Within DFT-LDA, TiTaFeCo in F-43m, no. 216 is found to have a second-order elastic constant C12 of 204.4 GPa, a second-order elastic constant C44 of 63.33 GPa, a highest spin moment of any atom of 0.722 μ_B, a MAE (positive for easy axis) of 0.000 meV atom⁻¹, a K_MCA (> 0 for an easy axis) of 0.000 MJ/m³ and an orbital magnetic moment of the most magnetic element of 0.045 μ_B.

FeRh2Al in P4/mmm, no. 123 was studied in DFT (PBEsol), where its second-order elastic constant C12 equals 174.9 GPa, its second-order elastic constant C13 equals 180.5 GPa, its second-order elastic constant C33 equals 308.0 GPa, its second-order elastic constant C44 equals 132.0 GPa, its highest spin moment of any atom equals 3.126 μ_B and its MAE (positive for easy axis) equals 0.010 meV atom⁻¹.

Sc2Ni9Ga in P4/mmm, no. 123 was studied in DFT (PBEsol), where its second-order elastic constant C12 equals 135.3 GPa, its second-order elastic constant C13 equals 152.5 GPa, its second-order elastic constant C33 equals 232.4 GPa, its second-order elastic constant C44 equals 111.6 GPa, its ν (Hill average) equals 0.312 and its polycrystalline P-wave velocity equals 5.892 km/s.

Mn2AlPt in P4/mmm was studied in DFT (PBEsol) (remark: not the ground state), where its second-order elastic constant C12 equals 179.9 GPa, its second-order elastic constant C13 equals 131.3 GPa, its second-order elastic constant C33 equals 279.8 GPa, its second-order elastic constant C44 equals 130.8 GPa, its highest spin moment of any atom equals 2.456 μ_B and its ν (Hill average) equals 0.301.

MgTaCo2 in Fm-3m was studied in DFT (PBEsol), where its second-order elastic constant C12 equals 137.1 GPa, its second-order elastic constant C44 equals 100.3 GPa, its highest spin moment of any atom equals 0.540 μ_B, its ν (Hill average) equals 0.298, its polycrystalline P-wave velocity equals 5.384 km/s and its polycrystalline shear wave velocity equals 2.890 km/s.

Within DFT (PBEsol), CoRu2Pd in P4/mmm, no. 123 is found to have a second-order elastic constant C12 of 157.1 GPa, a second-order elastic constant C13 of 220.3 GPa, a second-order elastic constant C33 of 392.4 GPa, a second-order elastic constant C44 of 187.9 GPa, a highest spin moment of any atom of 0.896 μ_B and a MAE (positive for easy axis) of -0.018 meV atom⁻¹.

Within DFT (PBEsol), gupeiite (triiron silicide) is found to have a second-order elastic constant C12 of 186.8 GPa, a second-order elastic constant C44 of 161.2 GPa, a highest spin moment of any atom of 2.451 μ_B and a ν (Hill average) of 0.292. In the lab, it shows a C12 of 156 GPa (single crystal, 293 K, ultrasonic), a C44 of 135 GPa (single crystal, 293 K, ultrasonic) and an ordered moment of 2.2 μB (D0_3 (AlFe3 type), for Fe, 0 K, C site).

Within DFT (PBEsol), full-Heusler FeCo2Ga (at 6 GPa) is found to have a second-order elastic constant C12 of 206.0 GPa, a second-order elastic constant C44 of 161.7 GPa, a highest spin moment of any atom of 2.695 μ_B, a ν (Hill average) of 0.310, a polycrystalline P-wave velocity of 6.431 km/s and a polycrystalline shear wave velocity of 3.372 km/s.

Pd2NiGa in P4/mmm was studied in DFT (r2SCAN), where its second-order elastic constant C12 equals 141.2 GPa, its second-order elastic constant C13 equals 161.3 GPa, its second-order elastic constant C33 equals 215.7 GPa, its second-order elastic constant C44 equals 91.12 GPa, its highest spin moment of any atom equals 0.631 μ_B and its ν (Hill average) equals 0.343.

Within DFT (r2SCAN), FeRhAl2 in P4/mmm, no. 123 is found to have a second-order elastic constant C12 of 174.0 GPa, a second-order elastic constant C13 of 134.7 GPa, a second-order elastic constant C33 of 341.3 GPa, a second-order elastic constant C44 of 132.8 GPa, a highest spin moment of any atom of 0.402 μ_B and a ν (Hill average) of 0.275.

MoFeIrGe in F-43m, no. 216 was studied in DFT (PBEsol) (remark: not the ground state), where its second-order elastic constant C12 equals 195.0 GPa, its second-order elastic constant C44 equals 88.28 GPa, its highest spin moment of any atom equals 2.221 μ_B, its ν (Hill average) equals 0.352, its polycrystalline P-wave velocity equals 5.172 km/s and its polycrystalline shear wave velocity equals 2.472 km/s.

LaCe2SnO in P4/mmm, no. 123 was studied in DFT (PBEsol), where its second-order elastic constant C12 equals 47.16 GPa, its second-order elastic constant C13 equals 43.29 GPa, its second-order elastic constant C33 equals 146.6 GPa, its second-order elastic constant C44 equals 37.83 GPa, its ν (Hill average) equals 0.262 and its polycrystalline P-wave velocity equals 4.229 km/s.

Within DFT (PBEsol), MoNi3 in R-3m, no. 166 is found to have a second-order elastic constant C12 of 227.4 GPa, a second-order elastic constant C13 of 131.7 GPa, a second-order elastic constant C33 of 416.3 GPa, a second-order elastic constant C44 of 86.38 GPa, a highest spin moment of any atom of 0.242 μ_B and a ν (Hill average) of 0.374.

Within PBEsol+D3(BJ), NpS (neptunium monosulfide) in Pm-3m, no. 221 is found to have a second-order elastic constant C12 of 80.98 GPa, a second-order elastic constant C44 of 64.12 GPa, a highest spin moment of any atom of 3.674 μ_B, a ν (Hill average) of 0.280, a polycrystalline P-wave velocity of 4.012 km/s and a polycrystalline shear wave velocity of 2.219 km/s. In the lab, NpS (Fm-3m) shows an ordered moment of 0.7 μB (for Np).

B1 uranium antimonide was studied in DFT-LDA, where its second-order elastic constant C12 equals 5.14 GPa, its second-order elastic constant C44 equals 3.96 GPa, its highest spin moment of any atom equals 2.137 μ_B and its ν (Hill average) equals 0.350. In experiments on it, the ordered moment is 2.82 μB (for U, antiferromagnetic).

Within DFT (r2SCAN), V2Fe in I4/mmm (remark: doubtful) is found to have a second-order elastic constant C12 of 87.97 GPa, a second-order elastic constant C13 of 97.50 GPa, a second-order elastic constant C33 of 300.8 GPa, a second-order elastic constant C44 of 103.9 GPa, a highest spin moment of any atom of 2.044 μ_B and a ν (Hill average) of 0.248.

Within DFT (r2SCAN), D03 trimanganese silicide is found to have a second-order elastic constant C12 of 143.6 GPa, a second-order elastic constant C44 of 150.2 GPa, a highest spin moment of any atom of 3.117 μ_B and a ν (Hill average) of 0.326. In the lab, it shows an ordered moment of 0.19 μB (D0_3, for Mn, 4.2 K, B/D sites).

CuCoSe2 in P-4m2, no. 115 (on the lattice of MnCoSe2) was studied in r²SCAN+rVV10 (remark: doubtful: it relaxed to a cell whose proportions differ from the given one's by over 8%), where its second-order elastic constant C12 equals -3.42 GPa, its second-order elastic constant C13 equals 5.37 GPa, its second-order elastic constant C33 equals 12.43 GPa, its second-order elastic constant C44 equals 7.14 GPa, its highest spin moment of any atom equals 2.416 μ_B and its ν (Hill average) equals 0.217.

TiCoNi2 in P4/mmm, no. 123 was studied in DFT (r2SCAN), where its second-order elastic constant C12 equals 162.3 GPa, its second-order elastic constant C13 equals 152.1 GPa, its second-order elastic constant C33 equals 320.6 GPa, its second-order elastic constant C44 equals 146.1 GPa, its highest spin moment of any atom equals 0.922 μ_B and its ν (Hill average) equals 0.268.

Within DFT (PBEsol), FeRhNi2 in P4/mmm, no. 123 is found to have a second-order elastic constant C12 of 197.6 GPa, a second-order elastic constant C13 of 178.8 GPa, a second-order elastic constant C33 of 325.8 GPa, a second-order elastic constant C44 of 150.5 GPa, a highest spin moment of any atom of 2.852 μ_B and a ν (Hill average) of 0.296.

Within DFT (r2SCAN), FeIr3 in I4/mmm, no. 139 is found to have a second-order elastic constant C12 of 247.6 GPa, a second-order elastic constant C13 of 224.3 GPa, a second-order elastic constant C33 of 491.8 GPa, a second-order elastic constant C44 of 211.2 GPa, a highest spin moment of any atom of 3.222 μ_B and a ν (Hill average) of 0.272.

Within DFT-LDA, MnFe2Al in P4/mmm is found to have a second-order elastic constant C12 of 216.4 GPa, a second-order elastic constant C13 of 186.7 GPa, a second-order elastic constant C33 of 206.6 GPa, a second-order elastic constant C44 of 153.8 GPa, a highest spin moment of any atom of 1.957 μ_B and a MAE (positive for easy axis) of -0.022 meV atom⁻¹.

Within DFT (PBEsol), TiFe2Ga in P4/mmm, no. 123 is found to have a second-order elastic constant C12 of 126.6 GPa, a second-order elastic constant C13 of 159.0 GPa, a second-order elastic constant C33 of 267.5 GPa, a second-order elastic constant C44 of 117.6 GPa, a highest spin moment of any atom of 0.492 μ_B and a MAE (positive for easy axis) of 0.008 meV atom⁻¹.

Within DFT (r2SCAN), L10-ordered FeAu is found to have a second-order elastic constant C12 of 122.7 GPa, a second-order elastic constant C13 of 136.0 GPa, a second-order elastic constant C33 of 205.3 GPa, a second-order elastic constant C44 of 68.99 GPa, a highest spin moment of any atom of 3.196 μ_B and a ν (Hill average) of 0.362. Experimentally, FeAu (P4/mmm) has an ordered moment of 2.5 μB (film, for Fe).